Calculated properties

compound & space group & case & theory & remark & result & expt. \\
\hline
MoLi$_{2}$S$_{4}$ & Fd$\bar{3}$m & - & r2SCAN & - & calculated band gap 1.09 eV & - \\
Au$_{2}$ScYSi$_{2}$ & P3m1 & - & MS-PBEl & - & calculated band gap 0.00 eV & - \\
Pb5Sn2S7 & C2/m & at 2 GPa & PET-MAD-S 1.6 (machine-learned potential) & - & average volume per atom 25.4 Å3/atom & - \\
CrMg$_{2}$N$_{3}$ & C2/c & constrained to the Mg$_{2}$WN$_{3}$ lattice & r2SCAN & - & largest atomic spin magnetic moment 1.056 μB & - \\
SbNS2Cl6 & Immm & - & HSE06+D3 & - & average volume per atom 27.4 Å3/atom & volume 26.22 Å³/atom (diffraction) \\
Zn$_{5}$CdSSe$_{5}$ & P3m1 & -2.4% [11$\bar{2}$0] uniaxial strain & HSE06 & - & calculated band gap 2.22 eV & - \\
Sc$_{3}$MgC & Cmmm & constrained to the MgSc$_{3}$O lattice & r2SCAN & doubtful: the average over energy may be far from the value at the Fermi level itself, and can even change the other way & near-Fermi-level density of states (DOS, window half-width ≈ 0.2 eV) 1.016 states/eV per atom & - \\
Sb$_{2}$MoO$_{6}$ & Aea2 & - & PBEsol & doubtful & mean distance to the closest neighbouring atom 1.890 angstrom; lattice constant a 5.473 angstrom; unit cell dimension b 15.85 angstrom; unit-cell parameter c 5.721 angstrom; avg. NN distance at the Sb site (6 neighbors) 2.387 angstrom & - \\
AsSeBr & P6$_{3}$mc & - & r2SCAN+D4 & - & reciprocal of the direction-averaged inverse hole effective mass 0.773 m_0 & - \\
Ga$_{2}$F$_{3}$ & C2/m & - & r2SCAN-L & doubtful & reciprocal of the direction-averaged inverse hole effective mass 1.788 m_0 & - \\
Al$_{3}$Ag$_{3}$Co$_{2}$ & P4/mmm & - & r2SCAN+rVV10 & doubtful & average volume per atom 14.3 Å3/atom & - \\
NiPdCoFe & P2/m & - & EAM (force field) & - & bulk elastic modulus 156 GPa & - \\
NaCs$_{2}$SbF$_{6}$ & Fm$\bar{3}$m & - & HSE06 & - & calculated direct gap E$_{g}$,dir 5.640 eV; 50th-percentile optical transition energy 13.25 eV & - \\
BiScCa$_{2}$O$_{6}$ & Fm$\bar{3}$m & constrained to the Sr$_{2}$ScBiO$_{6}$ lattice & LDA & - & calculated direct gap E$_{g}$,dir 2.339 eV & - \\
BiPtSe & Pmn2$_{1}$ & sheared by +2.25% between the [001] and [100] axes & HSE06 & - & calculated band gap 0.00 eV & unstrained BiPtSe (pyrite type): band gap 0 eV (a metal, no gap) \\
In3GaNAs3 & R3m & - & MACE-MPA-0 (machine-learned potential) & - & lowest Γ-point phonon frequency excluding acoustic modes (imaginary reported as negative) 32.83 cm^-1 & - \\